DFT results

[DFT-PBEsol] Y2TeS in R3m (remark: without LO-TO splitting): highest optical phonon frequency at Γ = 314 cm-1
[DFT-PBEsol] Mg3Pt4Al in No. 139: formation energy per atom = -0.90 eV atom⁻¹
[DFT-HSE06] Sc2NaInSe4 in No. 10: theoretical minimum vertical band gap = 0.853 eV, directional harmonic mean hole mass ⟨1/mh*⟩⁻¹ = 0.210 m_0
[DFT-HSE06] Ba2MnZnO2SeS in No. 156, in the Sr2MnZnO2SeS lattice: maximum site-projected spin moment = 4.422 Bohr magnetons
[r²SCANh] Ge2Bi2S5 in No. 164, (0001) biaxial strain, ε∥ = +2.4%, ε⊥ = 0: theoretical band gap = 0.96 eV
[SevenNet-0+D3(BJ) (machine-learned potential)] yttrium oxychloride (YOCl) in No. 59: V/N = 21.2 Å^3/atom [experiment: YOCl (P4/nmm): volume 16.75 Å³/atom (diffraction)]
[GW (G₀W₀@r²SCAN)] MgPb2Zn3Te6 in P3m1, on the lattice of MgHg2Zn3Te6: theoretical band gap = 1.20 eV
[PET-OMat-S (machine-learned potential)] PbGe14Si in No. 156: Hill shear modulus = 34.76 GPa, isotropic Young's modulus in the Voigt–Reuss–Hill (VRH) scheme = 85.50 GPa, elastic modulus C11 = 100.5 GPa, elastic modulus C12 = 28.31 GPa, elastic modulus C13 = 26.79 GPa, elastic modulus C33 = 110.1 GPa
[rSCAN] SnZrO3 in No. 99, -0.5% axial strain in the [110] direction: effective mass of electrons = 0.34 m_0
[DFT-PBEsol] wurtzite-derived zinc silicon nitride: theoretical minimum vertical band gap = 3.609 eV
[r²SCAN+D3(BJ)] P4SeO7 in P-1, at 4 GPa: theoretical band gap = 3.53 eV
[GLLB-SC] C2H3AgClN in P21/m, at 4.5 GPa: theoretical minimum vertical band gap = 5.068 eV
[r²SCAN+D3(BJ)] VSnTaS6 in No. 8: electronic density of states near the Fermi level (within about 0.2 eV) = 0.151 states/eV per atom, spin polarization near EF = 94.31 %, maximum site-projected spin moment = 1.669 Bohr magnetons
[HLE17] Zr2Ti2Fe2As3 in Amm2: electronic density of states near the Fermi level (within about 0.4 eV) = 0.964 states/eV per atom
[DFT-PBEsol] BeHgZn2Se4 in No. 160, +3% axial strain in the [0001] direction: V/N = 22.8 Å^3/atom
[DFT-r2SCAN] AuSbAs in No. 198: electronic density of states near the Fermi level (within about 0.4 eV) = 0.387 states/eV per atom, Hill shear modulus = 30.83 GPa, isotropic Young's modulus in the Voigt–Reuss–Hill (VRH) scheme = 83.03 GPa, elastic modulus C11 = 143.7 GPa, elastic modulus C12 = 63.40 GPa, elastic modulus C44 = 25.82 GPa
[DFT-r2SCAN] cadmium gallate (CdGa2O4) in No. 111: elastic modulus C33 = 161.6 GPa, elastic modulus C44 = 29.63 GPa, Poisson's ratio (Voigt–Reuss–Hill average) = 0.362
[mTASK] Hf6RhIn2 in P-62m: electronic density of states near the Fermi level (within about 0.2 eV) = 0.778 states/eV per atom
[DFT-PBEsol] PrSeCl in No. 129, in the PrTeCl lattice: maximum site-projected spin moment = 1.969 Bohr magnetons
[DFT-PBEsol] Mg7MnO8 in P4/mmm: V/N = 9.5 Å^3/atom
[DFT (LDA)] Pb3SnS3Te in No. 38 (remark: doubtful: it includes the strain energy of another functional's geometry): formation energy per atom = -0.47 eV atom⁻¹
[MACE-MPA-0 (machine-learned potential)] Ru2IrO6 in P-3m1, -1.6% biaxial strain in the (0001) plane: ΔE vs. the undeformed cell = 6.021 meV atom⁻¹, average in-plane stress (σxx + σyy)/2 (tensile > 0) = -6.228 GPa
[PET-OMAD-S (machine-learned potential)] Sc8Ru6CoRh in Cmmm, +3% uniaxial strain along [010]: V/N = 15.9 Å^3/atom
[DFT-r2SCAN] tetragonal calcium titanate in No. 140, +1.5% axial strain in the [110] direction: ΔE vs. the undeformed cell = 2.230 meV atom⁻¹, σ (uniaxial, tension positive) = 4.184 GPa
[rev-vdW-DF2] FeNiSi in No. 194: net spin moment = 0.52 μ_B/atom
[DFT-PBEsol] Fe2Ru9Ag in No. 123: net spin moment = 0.08 μ_B/atom
[B3LYP] SeO4 in No. 15 (remark: not the ground state): net spin moment = 0.40 μ_B/atom
[MACE-MPA-0 (machine-learned potential)] Ba2OsP2 in No. 139: V/N = 31.4 Å^3/atom
[DFT-HSE06] ScHfBi in No. 129 (remark: doubtful: it includes the strain energy of another functional's geometry): formation energy per atom = -0.50 eV atom⁻¹
[SevenNet-l3i5 (machine-learned potential)] Cd3Mg3TeS3Se2 in No. 8: bulk modulus = 46 GPa
[DFT-r2SCAN] PdPtS4 in No. 29: electronic density of states near the Fermi level (within about 0.4 eV) = 0.631 states/eV per atom
[HLE17] C7H8O2Te in No. 2 (remark: doubtful): directional harmonic mean hole mass ⟨1/mh*⟩⁻¹ = 2.769 m_0